| formula | space group | case | theory | volume [Å³/atom] | lab value |
|---|---|---|---|---|---|
| trigonal K₃Na(SeS)(CO₃) | P31m | - | DFT (r2SCAN) | 22.0 | - |
| triclinic Tl₂InTaS₅ | P1̄ | - | DFT (r2SCAN) | 27.1 | - |
| Hf4MnSb2 | I4/mcm | - | DFT (r2SCAN) | 22.1 | - |
| tetragonal InAl₂As₃ | I4̄2d | - | r²SCAN+rVV10 | 24.3 | - |
| monoclinic ordered In₀.₅Al₀.₅BO₃ | C2/c | - | DFT (r2SCAN) | 8.3 | - |
| hexagonal LaNi₃Au₂ | P6/mmm | - | DFT-PBEsol | 16.5 | - |
| orthorhombic Al₂GeO₅ | Cmcm | - | DFT (r2SCAN) | 9.8 | - |
| monoclinic Ga₂WN₄ | P2₁ | - | r²SCAN+rVV10 | 11.4 | - |
| YIn3N4 | R-3m | - | DFT (r2SCAN) | 13.2 | - |
| triclinic Zr₂AlSb₂ | P1 | - | r²SCAN+rVV10 | 21.6 | - |
| BiSiSe3 | R-3 | - | r²SCAN+rVV10 | 27.4 | - |
| trigonal Ti₅MoC₂N₄ | P3̄m1 | - | DFT (r2SCAN) | 9.7 | - |
| orthorhombic AlMo₃N₅ | Cmc2₁ | - | DFT (r2SCAN) | 10.2 | - |
| trigonal Ca₃CSe | P3̄m1 | - | DFT (r2SCAN) | 29.0 | - |
| Bi2O3 | P21/m | - | DFT (r2SCAN) | 16.6 | Bi2O3 (P-421c): volume 16.88 Å³/atom (diffraction) |
| tetragonal La₃CoC₃ | P4/mmm | - | DFT-PBEsol | 18.6 | - |
| tetragonal KTiO₂ | P4₁2₁2 | - | r²SCAN+rVV10 | 15.9 | - |
| rhombohedral CmSI | R3̄m | - | r²SCAN+rVV10 | 32.5 | - |
| monoclinic Fe₈O₉(OH)₆ | C2 | - | r²SCAN+U+rVV10 | 9.0 | - |
| monoclinic ordered Mg₀.₂₅Zn₀.₇₅S | C2 | - | DFT-PBEsol | 17.4 | - |
| triclinic AuGe₂BO₆ | P1 | - | DFT (r2SCAN) | 11.4 | - |
| orthorhombic NaAlH₄ | Imma | - | DFT (r2SCAN) | 12.6 | NaAlH4 (I41/a): volume 11.92 Å³/atom (diffraction) |
| tetragonal Zn₃Ti₂N₄ | P4̄m2 | - | DFT (r2SCAN) | 12.2 | - |
| Ga3TiO6 | Cmcm | - | r²SCAN+U | 12.5 | - |
| orthorhombic BaCuGaP₂ | Pmc2₁ | - | DFT (r2SCAN) | 20.4 | - |
| cubic Ti₃Sb₄ | I4̄3d | - | r²SCAN+rVV10 | 21.2 | - |
| monoclinic ScSn₂Bi₃ | Pm | spin polarization neglected | r²SCAN+rVV10 | 33.0 | - |
| AuAl5Si4 | Cmcm | - | DFT (r2SCAN) | 18.6 | - |
| Mo3C2 | R-3c | - | DFT (r2SCAN) | 11.7 | - |
| monoclinic LiMn₂O₃ | C2/m | - | r²SCAN+U | 9.6 | - |
| monoclinic Ni₂WO₆ | P2/c | - | r²SCAN+U | 13.1 | - |
| GdIn2O4 | P-3m1 | - | DFT (r2SCAN) | 14.9 | - |